Simulation summary

cubic KBH4 (F-43m), -1% uniaxial strain along [110] by PBE (remark: without LO-TO splitting) => ω_max(Γ) 2348 cm⁻¹ [expt.: unstrained KBH4 (Fm-3m): highest zone-centre phonon 2312 cm⁻¹ (powder, 295 K, Raman)]
Ti₇NiSi₈ (Pm, monoclinic) by SevenNet-l3i5 (machine-learned potential) (remark: without LO-TO splitting) => ω_max(Γ) 446 cm⁻¹
Ga3AlN4 (Cmmm) by PBE (remark: without LO-TO splitting) => ω_max(Γ) 644 cm⁻¹
MoSSe (P63mc) by GFN1-xTB (tight binding) (remark: doubtful: it relaxed to a cell whose proportions differ from the given one's by over 8%; without LO-TO splitting) => ω_max(Γ) 365 cm⁻¹ [expt.: MoSSe (Janus 2H-type monolayer, P3m1): highest zone-centre phonon 441 cm⁻¹ (monolayer, 298 K, Raman)]
CdHgZnTe₃ (P3m1, trigonal) by r2SCAN (remark: without LO-TO splitting) => ω_max(Γ) 175 cm⁻¹
Hf2SSe3 (P3m1), +2% biaxial strain in the (0001) plane, other dimensions held by MACE-MPA-0+D3(BJ) (machine-learned potential) (remark: without LO-TO splitting) => ω_max(Γ) 288 cm⁻¹
Ta₂TiVC₄ (P2/m, monoclinic) by PET-OMAD-S (machine-learned potential) (remark: without LO-TO splitting) => ω_max(Γ) 728 cm⁻¹
L10 NiFe (P4/mmm, tetragonal), uniaxial strain ∥ [001]: -1.5% by EAM (force field) (remark: without LO-TO splitting) => ω_max(Γ) 526 cm⁻¹
Cs₂SnCl₃I₃ (R3m, rhombohedral) by SevenNet-l3i5 (machine-learned potential) (remark: without LO-TO splitting) => ω_max(Γ) 266 cm⁻¹
powellite (CaMoO₄) by PET-OMAD-S+D3(BJ) (machine-learned potential) (remark: without LO-TO splitting) => ω_max(Γ) 871 cm⁻¹ [expt.: highest zone-centre phonon 880 cm⁻¹ (scheelite, powder, Raman)]
ordered ZnGe₀.₅Sn₀.₅O₃ (R3, rhombohedral) by rigid-ion Morse (force field) (remark: without LO-TO splitting) => ω_max(Γ) 809 cm⁻¹
PdCo3 (Pm-3m), on the lattice of PdCu3 by PBEsol (remark: without LO-TO splitting) => ω_max(Γ) 212 cm⁻¹
ZnGeN2 (R3m) by PBE+D3(BJ) (remark: without LO-TO splitting) => ω_max(Γ) 759 cm⁻¹ [expt.: ZnGeN2 (Pna21): highest zone-centre phonon 785.9 cm⁻¹ (single crystal, polarized micro-Raman)]
PtGe (F-43m, cubic) by rSCAN (remark: without LO-TO splitting) => ω_max(Γ) 231 cm⁻¹
ordered Si₀.₅Ge₀.₅ (Pm, monoclinic), under uniaxial strain of -3% in the [001] direction, other dimensions fixed by PBEsol (remark: without LO-TO splitting) => ω_max(Γ) 490 cm⁻¹ [expt.: Si0.5Ge0.5 (diamond-type random alloy, Fd-3m): highest zone-centre phonon 490 cm⁻¹ (film, 300 K, Raman scattering)]
Ti3AlN (Pm-3m), +2% uniaxial strain along [110] by LDA (remark: without LO-TO splitting) => ω_max(Γ) 703 cm⁻¹
ZnSiN₂ (R3m, rhombohedral) by PBEsol (remark: without LO-TO splitting) => ω_max(Γ) 999 cm⁻¹
C, freestanding sheet by GFN1-xTB (tight binding) (remark: without LO-TO splitting) => ω_max(Γ) 1503 cm⁻¹
InB₃P₄ (P-43m, cubic) by PET-OMAD-S (machine-learned potential) (remark: without LO-TO splitting) => ω_max(Γ) 656 cm⁻¹
LaYO₃ (P3m1, trigonal) by PBE (remark: without LO-TO splitting) => ω_max(Γ) 479 cm⁻¹
ScTeCl, freestanding sheet by LDA (remark: without LO-TO splitting) => ω_max(Γ) 454 cm⁻¹
TiO₂ (P4₂/nmc, tetragonal), lattice parameters set to ZrO₂ values by PET-OMat-S+D3(BJ) (machine-learned potential) (remark: without LO-TO splitting) => ω_max(Γ) 554 cm⁻¹ [expt.: unstrained TiO2 (rutile, P42/mnm): highest zone-centre phonon 826 cm⁻¹ (Raman-active B2g mode)]
zinc-blende GaAs, uniaxial strain ∥ [110]: +1.6% by GFN1-xTB (tight binding) (remark: without LO-TO splitting) => ω_max(Γ) 213 cm⁻¹ [expt.: unstrained GaAs (F-43m): highest zone-centre phonon 269 cm⁻¹ (far-infrared ellipsometry)]
RhCuAl₂ (P4/mmm, tetragonal) by PET-OMat-S (machine-learned potential) (remark: without LO-TO splitting) => ω_max(Γ) 345 cm⁻¹